{"formula": "NiPdSi₂", "sg": "P2₁/m", "case": "(001) surface plane, film 5.8 angstroms in thickness", "xc": "DFT-PBEsol", "mean distance to the nearest neighbour [Å]": 2.299, "distance between the film's outermost nuclei [Å]": 4.640, "shortest distance between two atoms [Å]": 2.258}
{"formula": "L12 Fe₃Ge", "case": "(111) surface plane, film 6.2 angstroms in thickness", "xc": "DFT-PBE", "net moment [μB/atom]": 1.67}
{"formula": "ordered In₀.₂Ga₀.₈P₀.₆As₀.₄", "sg": "R3m", "case": "(112̄0) surface plane, film 4.0 angstroms in thickness", "xc": "rev-vdW-DF2", "remark": "doubtful: it includes the strain energy of another functional's geometry", "surface energy [J/m2]": 0.59}
{"formula": "B20 GaPt", "xc": "DFT-PBE", "lattice constant a [Å]": 4.968, "density [g/cm³]": 14.34, "mean distance to the nearest neighbour [Å]": 2.621, "shortest distance between two atoms [Å]": 2.621, "measured": "a = 4.911 Å (chiral cubic, FeSi-type, single crystal, 300 K, single-crystal X-ray diffraction)"}
{"formula": "Hf2TiCN2", "sg": "P-3m1", "xc": "DFT-PBE", "bulk modulus [GPa]": 253}
{"formula": "CdO", "sg": "Fm-3m", "case": "(001) surface, 11.9 Å film", "xc": "DFT-PBE", "surface energy [J/m2]": 0.55, "measured": "CdO (Fm-3m): mean surface energy = 0.5 J/m² (rough surface enthalpy from heat of dissolution of powder, heat of solution calorimetry)"}
{"formula": "HfSSe", "sg": "P3m1", "case": "two-dimensional crystal, 4 layers thick", "xc": "PBE0@PBE", "computed band gap [eV]": 2.04}
{"formula": "Co₂C (dicobalt carbide)", "sg": "Pnnm", "case": "(100) surface plane, film 10.8 angstroms in thickness", "xc": "WC", "remark": "doubtful: it includes the strain energy of another functional's geometry", "surface energy [J/m2]": 2.80}
{"formula": "TiRe", "case": "(010) film, about 9 Å thick ({110} on the underlying cubic axes)", "xc": "WC", "density of states within about 0.2 eV of the Fermi level [states/eV per atom]": 1.190}
{"formula": "Zn2SeTe", "sg": "P3m1", "case": "(11-20) surface, 10.3 Å film", "xc": "DFT-PBEsol", "ionization energy [eV]": 5.36}
{"formula": "Zn₂CdS₂Se", "sg": "P3m1", "case": "In substitutional on Zn (next to 3 S and 1 Se), substituted fraction x = 1/8", "xc": "DFT-PBEsol", "lattice constant a [Å]": 4.018, "lattice constant c [Å]": 9.830, "mean distance from the doped site to its 4 nearest neighbours [Å]": 2.618, "change in volume per atom [%]": 3.672}
{"formula": "TiSiO4", "sg": "P2/c", "case": "N substituting for O (next to 2 Si and 1 Ti), 12.5% N", "xc": "vdW-DF-cx", "net spin moment of the cell [μB]": 1, "largest spin moment on one atom [μB]": 0.659}
{"formula": "Ga2TeSe", "sg": "P3m1", "xc": "MACE-MPA-0+D3(BJ) (machine-learned potential)", "remark": "without LO-TO splitting", "top optical phonon [cm-1]": 272}
{"formula": "KCl (muriate of potash)", "case": "(110) surface plane, film 6.8 angstroms in thickness", "xc": "DFT-r2SCAN", "surface energy [J/m2]": 0.31, "measured": "KCl (Fm-3m): surface energy = 0.11 J/m² (298 K)"}
{"formula": "ordered In₀.₅GaAl₀.₅Se₃", "sg": "R3", "case": "neutral native Ga interstitial, periodic cell with 30 atoms", "xc": "PBE+D3", "density of states within about 0.4 eV of the Fermi level [states/eV per atom]": 0.131}
{"formula": "WIrO₅", "sg": "Amm2", "case": "neutral Li interstitial, periodic cell with 28 atoms", "xc": "DFT-r2SCAN", "largest shift of a host atom [Å]": 1.097}